Simulation summary

- LaYAl₂O₆ [I4̄2m, tetragonal], 1.5 GPa: DFT (r2SCAN) a-axis length 5.262 angstrom, lattice constant c 7.538 angstrom, density ρ 6.011 g/cm3, mean distance to the closest neighbouring atom 1.995 angstrom
- SnZnSe₂ [P4mm, tetragonal], with the lattice vectors of SnZnS₂: rev-vdW-DF2 frequency of the lowest Γ-point optical mode (negative values denote imaginary frequencies) -94.54 cm⁻¹
- BaMnS₃ [P6₃/mmc, hexagonal]: DFT-PBEsol total magnetic moment per atom 0.59 μB/atom
- Cu₂Co₃Ni₃ [P4̄m2, tetragonal]: SevenNet-l3i5 (machine-learned potential) formation energy per atom 0.05 eV atom⁻¹
- AuNi₄In₃ [P6̄m2, hexagonal]: PET-OMat-S (machine-learned potential) volume 17.5 Å^3/atom
- CuInO₂ [R3m, rhombohedral], 1.5 GPa: LDA+U DOS within ~0.2 eV of E_F 0.298 states/eV per atom, Fermi-surface average of v_F 1.869 10⁵ m/s
- NiTiO₃ [R3c, rhombohedral], under biaxial strain of +2% in the (0001) plane: DFT-PBE total magnetic moment per atom 0.00 μB/atom; vs experimental value: unstrained NiTiO3 (R-3): saturation moment per atom 0.446 μB (in a saturating field, 1.5 K, pulsed-field magnetisation)
- RuCoPtSi₆ [P3m1, trigonal], strained +1.5% in shear between [11̄00] and [0001]: DFT-PBE DOS within ~0.2 eV of E_F 0.382 states/eV per atom
- LaFe₂AsN [Cmcm, orthorhombic], +2% biaxial strain in (100), no Poisson relaxation: DFT-PBEsol (remark: doubtful) total energy per atom referenced to zero strain 13.12 meV/atom
- ordered Ge₀.₇₅Sn₀.₂₅ [P6̄m2, hexagonal]: GFN1-xTB (tight binding) volume 26.4 Å^3/atom
- ordered Sn₀.₅Ge₀.₅AlO₃ [R3, rhombohedral]: DFT-PBEsol formation energy per atom -2.16 eV atom⁻¹
- KAuBr₂ [P3̄m1, trigonal]: optB88-vdW CBM effective mass 0.30 m0
- ordered Sn₀.₅Si₀.₅O₂ [Cmmm, orthorhombic], under biaxial strain of +0.8% in the (100) plane: DFT-PBE frequency of the lowest Γ-point optical mode (negative values denote imaginary frequencies) 145.6 cm⁻¹, average electronic part of the relative permittivity 4.219
- Fe3Co2Ni [P4/mmm]: PET-OMat-S (machine-learned potential) frequency of the lowest Γ-point optical mode (negative values denote imaginary frequencies) 119.1 cm⁻¹
- ordered KTa₀.₅Nb₀.₅O₃ [P4/mmm, tetragonal]: SevenNet-0 (machine-learned potential) B_0 176 GPa
- PbMgS₂ [P3m1, trigonal]: rev-vdW-DF2 calculated E_g 1.10 eV